DFT results

## Rh2Fe3 (P4/mmm, #123)
PBEsol results
volume: 13 Å³ per atom

## CdCrF6 (R-3)
HISS results
volume: 15 Å³ per atom
observed: volume = 13.42 Å³/atom (diffraction)